First-principles data

1. orthorhombic Pca2_1 ZrO2:Ca (3.12% of cation sites) with compensating vacancies on 1.56% and additional uncompensated vacancies on 3.12% of the O sites, no applied stress, one SQS realization with cell contents Zr31CaO61: LDA (remark: not checked against measurements) cell length a 5.212 angstrom, lattice parameter b 5.016 angstrom, cell parameter c 5.036 angstrom
2. rock salt AlN with B on 8.33% of the cation sites and Lu on 8.33% of the cation sites, stress-free, one quasi-random Al40B4Lu4N48 cell: PBEsol (remark: not checked against measurements) cell length a 4.133 angstrom
3. wurtzite GaN alloyed with Gd at 16.7% of the cation sites, (0001) film, εxx = εyy = +1%, single SQS cell (Ga40Gd8N48): r2SCAN+rVV10 (remark: not checked against measurements) cell length a 3.323 angstrom, cell parameter c 5.226 angstrom
4. B3-type AlN with cation-site occupancies of 25% Ca and 12.5% V, no applied stress, one SQS realization with cell contents Al30Ca12V6N48: LDA (remark: not checked against measurements) cell length a 4.542 angstrom
5. random zinc-blende Al0.5In0.5As alloy: r2SCAN unit cell parameter a 5.888 angstrom, Al-As bond length (average) 2.477 angstrom, As-In bond length (average) 2.628 angstrom
6. polar orthorhombic (Pca21) ZrO2 with Y on 6.25% of the cation sites and compensating vacancies on 1.56% of the O sites, with the dopants filling adjacent cation planes in turn, normal to the polar phase's b axis, stress-free, Zr30Y2O63 cell: LDA cell length a 5.223 angstrom, lattice parameter b 5.031 angstrom, cell parameter c 5.056 angstrom
7. rutile polymorph of TiO2, (100) film strained 50% of the way to the lattice of RhO2, space group Pnn2, the ideal rutile cell's axes: r2SCAN+rVV10 (remark: not checked against measurements) a-axis length 4.567 angstrom, b 4.528 angstrom, unit-cell edge length c 3.018 angstrom, cell volume divided by the number of formula units 31.20 Å^3
8. MoHfSi in Pnma, lattice parameters b < a < c: r2SCAN cell length a 6.927 angstrom, b 3.486 angstrom, cell parameter along the c axis 8.173 angstrom
9. wurtzite-type Zn0.67Mg0.33O containing 2.08 at.% substitutional selenium on an anion basis, no applied stress, one SQS realization with cell contents Zn32Mg16O47Se: r2SCAN (remark: not checked against measurements) cell length a 3.263 angstrom, cell parameter c 5.196 angstrom
10. polar o-Hf0.5Zr0.5O2 with 3.12% of the cations replaced by Ca and 1.56% of the O sites left vacant as compensation, (111) film, εxx = εyy = +3%, single SQS cell (Zr16Hf15CaO63): LDA (remark: not checked against measurements) cell length a 5.253 angstrom, lattice parameter b 5.068 angstrom, cell parameter c 5.077 angstrom
11. zinc blende Al0.75Sc0.25N with Ca on 2.08% of the cation sites and Zr on 2.08% of the cation sites, stress-free, one quasi-random Al34Sc12ZrCaN48 cell: r2SCAN+rVV10 (remark: not checked against measurements) cell length a 4.521 angstrom
12. (Li, In)-codoped w-ZnO with Li on 4.17% and In on 4.17% of cation sites, no applied stress, one SQS realization with cell contents Zn44Li2In2O48: LDA (remark: not checked against measurements) cell length a 3.198 angstrom, cell parameter c 5.154 angstrom
13. wurtzite AlN with Zn on 25% of the cation sites and Ge on 25% of the cation sites, stress-free, one quasi-random Al24Zn12Ge12N48 cell: r2SCAN (remark: not checked against measurements) cell length a 3.148 angstrom, cell parameter c 5.102 angstrom
14. wurtzite AlN alloyed with B at 16.7% of the cation sites, (0001) film, εxx = εyy = +3%, single SQS cell (Al40B8N48): LDA (remark: not checked against measurements) cell length a 3.092 angstrom, cell parameter c 4.716 angstrom
15. TiSb2 in I4/mcm: r2SCAN cell length a 6.697 angstrom, cell parameter along the c axis 5.802 angstrom [experiment: a = 6.666, c = 5.817 Å (CuAl2 type)]
16. AlZr2 in I4/mcm: PBEsol cell length a 6.7804 angstrom, cell parameter along the c axis 5.3187 angstrom [experiment: a = 6.854, c = 5.501 Å (powder, X-ray diffraction)]
17. wurtzite-structure AlN with an overall cation-site Y fraction of 16.7% and the dopants filling adjacent cation layers along c in turn, fully relaxed Al40Y8N48 supercell: HSE06 (remark: not checked against measurements) cell length a 3.208 angstrom, cell parameter c 5.161 angstrom
18. wurtzite AlN alloyed with In at 25% of the cation sites, no applied stress, one SQS realization with cell contents Al36In12N48: r2SCAN (remark: not checked against measurements) cell length a 3.212 angstrom, cell parameter c 5.168 angstrom
19. wurtzite AlN with Ca on 16.7% of the cation sites and Si on 16.7% of the cation sites, (0001) film at +1% biaxial strain, one quasi-random Al32Ca8Si8N48 cell: r2SCAN (remark: not checked against measurements) cell length a 3.217 angstrom, cell parameter c 5.052 angstrom
20. Rh3Y2Ge in R-3m: RPBE cell length a 5.6405 angstrom, cell parameter along the c axis 12.0252 angstrom [experiment: a = 5.552, c = 11.82 Å (X-ray diffraction)]
21. polar orthorhombic (Pca21) HfO2 with Y on 6.25% of the cation sites and compensating vacancies on 1.56% of the O sites, (001) film at +2% biaxial strain, one quasi-random Hf30Y2O63 cell: r2SCAN+rVV10 (remark: not checked against measurements) cell length a 5.350 angstrom, lattice parameter b 5.135 angstrom, cell parameter c 5.015 angstrom
22. wurtzite Al0.83Sc0.17N with compensating vacancies on 4.17% of the cation sites and compensating vacancies on 4.17% of the N sites, stress-free, one quasi-random Al38Sc8N46 cell: PBEsol cell length a 3.211 angstrom, cell parameter c 4.947 angstrom
23. wurtzite Al0.75Sc0.25N alloyed with Lu at 4.17% of the cation sites, no applied stress, one SQS realization with cell contents Al34Sc12Lu2N48: LDA (remark: not checked against measurements) cell length a 3.227 angstrom, cell parameter c 4.955 angstrom
24. layered hexagonal (held flat) GaN with Lu on 50% of the cation sites, stress-free, one quasi-random Ga24Lu24N48 cell: PBEsol (remark: not checked against measurements) cell length a 3.614 angstrom, cell parameter c 4.673 angstrom